CdZnO2 [P3m1], (11-20) surface, 5.2 Å film by PBE+D3(BJ) → valence band maximum below the vacuum level 5.8 eV
CuPt-ordered InGaSb2 [R3m], (11-20) surface, 8.9 Å film by HSE06 → valence band maximum below the vacuum level 4.9 eV
AlN [F-43m], (110) surface, 7.8 Å film by PBE+D3(BJ) → valence band maximum below the vacuum level 5.5 eV; vs experimental value: AlN (P63mc): ionisation energy = 9.5 eV (air-exposed epitaxial film, unchanged after sputter and anneal, synchrotron ARUPS)
CaMg2Bi2 [P-3m1], (11-20) surface, 9.5 Å thick film by PBEsol → valence band maximum below the vacuum level 4.1 eV
MgPbO2 [P4/nmm], (100) surface, 4.0 Å film by PBE+D3(BJ) → valence band maximum below the vacuum level 4.6 eV
OsRuAs4 [P2/m], (110) surface, 5.3 Å film by PBE → valence band maximum below the vacuum level 4.5 eV
ordered W0.5Mo0.5S2 [C2/m], two-dimensional crystal, 2L by PBE+D3(BJ) → valence band maximum below the vacuum level 5.4 eV
rhombohedral MoS2, two-dimensional crystal, 1L by PBE+D3(BJ) → valence band maximum below the vacuum level 5.9 eV; vs experimental value: MoS2 (2H monolayer, P63/mmc): ionisation energy = 6.02 eV (monolayer, UPS)
Ga3PAsSb [P3m1], (11-20) surface, 8.1 Å thick film by PBE+D3(BJ) → valence band maximum below the vacuum level 4.8 eV
SiGe [P63/mmc], (0001) surface, 12.8 Å film, hydrogen-capped by PBEsol → valence band maximum below the vacuum level 4.5 eV
Ga3Se2S [Cm], two-dimensional crystal, 1L by PBE+D3(BJ) (remark: doubtful) → valence band maximum below the vacuum level 6.1 eV
wurtzite InP [P63mc], (11-20) surface, 8.4 Å film by r2SCAN → valence band maximum below the vacuum level 5.6 eV; vs experimental value: InP (F-43m): ionisation energy = 5.85 eV
ordered Hf0.5Zr0.5O2 [I-4m2], (100) surface, 8.0 Å thick film by HSE06@PBE → valence band maximum below the vacuum level 7.9 eV
θ-Al2O3, (100) surface, 11.5 Å thick film by SCAN → valence band maximum below the vacuum level 7.3 eV
CdSnSb2 [P3m1], (11-20) surface, 9.2 Å thick film by PBEsol → valence band maximum below the vacuum level 4.6 eV
zircon (ZrSiO4), (110) surface, 9.4 Å thick film by PBE → valence band maximum below the vacuum level 7.8 eV